DFT results

[DFT (PBEsol)] K2NaGa3Te6 (C2/m): atomic volume = 29.1 Å³ per atom
[DFT (r2SCAN)] TiSnSb (Fddd): atomic volume = 21.8 Å³ per atom; vs experiment: volume 21.56 Å³/atom (diffraction)
[r2SCAN+SOC] Y2InP (R-3m): atomic volume = 26.3 Å³ per atom
[DFT (PBEsol)] ordered In0.75Al0.25As (Amm2): atomic volume = 26.8 Å³ per atom
[DFT (r2SCAN)] V3Ga2 (P4/mbm): atomic volume = 14.0 Å³ per atom
[r2SCAN+SOC] CuPb2 (Fm-3m): atomic volume = 25.1 Å³ per atom
[DFT (PBEsol)] Ta3Cu2AuZn6 (Cmmm): atomic volume = 14.4 Å³ per atom
[DFT (PBEsol)] NiAg2Cu4 (Cm): atomic volume = 12.7 Å³ per atom
[DFT (PBEsol)] Pd3Pt3NiSn (Amm2): atomic volume = 14.8 Å³ per atom
[DFT (PBEsol)] CrFe3Ir4 (I4/mmm) (remark: doubtful): atomic volume = 12.6 Å³ per atom
[hybrid DFT (HSE06)] CaBi2O4 (C2/m): atomic volume = 17.5 Å³ per atom
[OFR2] ZrTi6Sn2Si2 (R3m): atomic volume = 17.4 Å³ per atom
[DFT (r2SCAN)] HfTiZnGa (I-4m2): atomic volume = 16.6 Å³ per atom
[rev-vdW-DF2] As2S3 (C2/m): atomic volume = 21.2 Å³ per atom; vs experiment: As2S3 (P21/c): volume 23.38 Å³/atom (diffraction)
[DFT (LDA)] V2CS2 (P-3m1): atomic volume = 12.8 Å³ per atom
[AM05] MgCdZnTe3 (C2): atomic volume = 32.7 Å³ per atom